| Formula | Space group | System | Functional | Remark | Result | lab value |
|---|---|---|---|---|---|---|
| ilmenite MgSnO₃ | - | +1.5% uniaxial strain along [0001] | GGA-PBEsol | - | volume 11 Å³ per atom | - |
| Ga₄AsN₃ | P-43m | - | LAK | - | calculated band gap 0.0 eV | - |
| zinc blende PbTe | - | - | PET-OMAD-S (machine-learned potential) | without LO-TO splitting | highest zone-center phonon 105 cm⁻¹ | PbTe (rocksalt, Fm-3m): highest zone-centre phonon = 31.46 cm⁻¹ (296 K, inelastic neutron scattering) |
| Mg₃ZnO₄ | Pm-3m | - | PET-OMat-S (machine-learned potential) | without LO-TO splitting | highest zone-center phonon 503 cm⁻¹ | - |